According to rev-vdW-DF2, orthorhombic WMo3Te8 (tungsten molybdenum telluride) in #25 (uniaxial ε_[100] = +2%, ε_⊥ = 0) (remark: doubtful) has an energy relative to the unstrained structure of 3.646 meV per atom. At the PBEsol level, trigonal SnSi4C5 in #156 ([1-100] axis strained uniaxially by +1%) shows an avg. transverse strain ε_T of -0.156 %. According to SevenNet-l3i5 (machine-learned potential), hexagonal iron telluride in #194 has an average volume per atom of 18.5 Å³ per atom. When it is measured, the volume is 17.67 Å³/atom (diffraction). According to PBE, tetragonal LuYAl2O6 (lutetium yttrium aluminum oxide) in #123 has an average volume per atom of 10.1 Å³ per atom. According to LDA, monoclinic zinc tungstate in #13 ([100] axis strained uniaxially by +1.5%) has a computed bandgap energy of 2.81 eV. According to PET-OMAD-S (machine-learned potential), monoclinic YScGaN3 (yttrium scandium gallium nitride) in #8 has an average volume per atom of 11.8 Å³ per atom. At the MACE-MPA-0 (machine-learned potential) level, rhombohedral ScInO3 (scandium indium oxide) in #148 shows a polycrystalline shear modulus in the Voigt-Reuss-Hill approximation of 57.46 GPa, an E_VRH of 148.8 GPa, an elastic stiffness coefficient c11 of 250.7 GPa, an elastic stiffness coefficient c12 of 105.4 GPa, an elastic stiffness coefficient c13 of 65.31 GPa and an elastic stiffness coefficient c33 of 157.1 GPa. At the WC level, PbSi9 in I-4 (+3.6% shear strain between [110] and [001]) (remark: doubtful: the gap is so narrow that the bands may be inverted) shows an electron effective mass m* of 0.32 m0.